First-principles data

r2SCAN+U gives FeB<sub>2</sub>O<sub>4</sub> (space group P-1) a volume of 8 Å³ per atom.

r2SCAN predicts that BaMg2O3 (space group C2/m) has a volume of 16 Å³ per atom.

r2SCAN predicts that SmCu6In6 (space group Immm) has a volume of 18 Å³ per atom.

r2SCAN gives SrTi<sub>2</sub>Bi<sub>2</sub>O (space group P4/mmm) a volume of 23 Å³ per atom.

r2SCAN+rVV10 predicts that CdSnF<sub>6</sub> (space group R-3) has a volume of 14 Å³ per atom. As measured, it has a volume of 15.06 Å³/atom (diffraction).

r2SCAN predicts that Ni<sub>3</sub>Si<sub>4</sub> (space group C2/m) has a volume of 12 Å³ per atom.

r2SCAN+rVV10 gives BiTeSe (space group C2/m) a volume of 33 Å³ per atom.

r2SCAN+rVV10 gives HfZrOs<sub>2</sub> (space group Fm-3m) a volume of 17 Å³ per atom.